TiNb$_7$N$_8$ (space group No. 25), neutral nitrogen vacancy (V$_{\mathrm{N}}$) (site 3 of 4), 32 atoms per supercell, pure elements as reference; PET-MAD-S 1.6 (machine-learned potential); formation energy E$_f$: 2.21 eV
PbSnSSe (space group No. 160), neutral sulfur-on-tin antisite (S$_{\mathrm{Sn}}$), periodic cell with 28 atoms; SCAN; computed energy gap between occupied and unoccupied states: 0.000 eV
(11$\bar{2}$0) In$_3$Al$_2$As$_4$Sb surface (space group No. 160), 6.5 Å thin film; PBE+D3; computed VBM–CBM gap: 0.43 eV
(010) FeCoNi surface (space group No. 44), 5.3 Å thin film; PBE; workfunction: 4.67 eV
polar orthorhombic HfO$_2$ (space group No. 29); HSE06@PBE; computed lowest direct bandgap: 6.572 eV [lab value: HfO2 (monoclinic, P21/c): smallest direct gap 5.61 eV (powder, 300 K, diffuse reflectance)]
Ge$_3$Si$_2$C (space group No. 44), bismuth substituting for germanium (Bi$_{\mathrm{Ge}}$) (next to 2 C), 6.67% Bi-doped; LDA; length of lattice vector a: 3.733 Å; unit-cell parameter b: 10.93 Å; unit-cell edge length c: 5.172 Å; mean dopant–neighbour distance over the 2 closest atoms: 2.527 Å; change in average atomic volume: 2.750 %
MnFeNi$_6$ (space group No. 225); PBEsol; magnetic moment per atom: 1.22 Bohr magnetons per atom
Be$_2$AlGa$_3$O$_8$ (space group No. 6); PBE; volume: 11.4 A^3/atom
ZnSnPAs (space group No. 25), aluminum substituting for zinc (Al$_{\mathrm{Zn}}$), 1 of 8 replaced; PBE; ΔE$_{sub}$: -0.07 eV
(001) CoCu$_2$ surface (space group No. 139), 11.0 Å thin film; PBEsol; workfunction: 4.71 eV
AuZn (space group No. 194), neutral zinc vacancy (V$_{\mathrm{Zn}}$), periodic cell with 32 atoms; PBEsol (remark: doubtful: the k-mesh, or the interpolation on it, may be too coarse); DOS near E$_F$ (about ±0.4 eV): 0.268 states/eV per atom
BaSrZrTiO$_6$ (space group No. 82); r2SCAN; Debye temperature from elastic constants: 578.9 K
PbSiGe$_2$ (space group No. 1), neutral lead vacancy (V$_{\mathrm{Pb}}$) (site 2 of 2), 32 atoms per supercell, pure elements as reference; PET-OMAD-S (machine-learned potential); formation energy E$_f$: 1.36 eV
Cd$_4$ZnSe$_4$Te (space group No. 8), neutral selenium vacancy (V$_{\mathrm{Se}}$) (site 4 of 4), periodic cell with 30 atoms; LDA; computed energy gap between occupied and unoccupied states: 0.190 eV
Ba$_3$Zr$_2$O$_7$ (space group No. 139), arsenic substituting for oxygen (As$_{\mathrm{O}}$) (site 1 of 3), 1 of 14 replaced; r2SCAN; computed largest energy gap near the Fermi level: 1.124 eV; computed energy gap between occupied and unoccupied states: 0.229 eV
AgBi$_2$S$_3$Br (space group No. 11); PBEsol; volume: 23.3 A^3/atom
(11$\bar{2}$0) α-GeTe surface (space group No. 160), 6.2 Å thin film; HSE06; computed lowest direct bandgap: 1.056 eV
(11$\bar{2}$0) wurtzite HgS surface, 6.2 Å thin film; HSE06 (remark: doubtful: the cells may differ in a second way, such as a distortion that only some of them made, so their differences needn't come from the stated change); electron affinity (EA): 3.19 eV
L12 Fe$_3$Pt, lead substituting for platinum (Pb$_{\mathrm{Pt}}$), 25% Pb-doped; optB86b-vdW; DOS near E$_F$ (about ±0.4 eV): 1.163 states/eV per atom; spin polarization near E$_F$: -32.98 %; net magnetic moment of the simulation cell (spin only): 30.46 μ_B; largest single-site spin moment (m$_{max}$): 2.463 μ_B
(110) chalcopyrite AgAlSe$_2$ surface, 8.5 Å thin film; PBE; electron affinity (EA): 4.06 eV
(111) vacancy-ordered double perovskite Cs$_2$SnBr$_6$ surface, 12.5 Å thin film; PBEsol; computed VBM–CBM gap: 1.53 eV
Zn2AsI (space group P3m1), (11-20) surface, 6.2 Å film; PBEsol; electron affinity (EA): 3.57 eV
ZnAlInSe$_4$ (space group No. 82), neutral aluminum-on-indium antisite (Al$_{\mathrm{In}}$), 35 atoms per supercell, pure elements as reference; MACE-MPA-0+D3(BJ) (machine-learned potential); formation energy E$_f$: -0.77 eV
Li$_2$CuO$_2$ (space group No. 71), neutral lithium-on-copper antisite (Li$_{\mathrm{Cu}}$), 25 atoms per supercell, pure elements as reference; PBE (remark: doubtful); formation energy E$_f$: -1.91 eV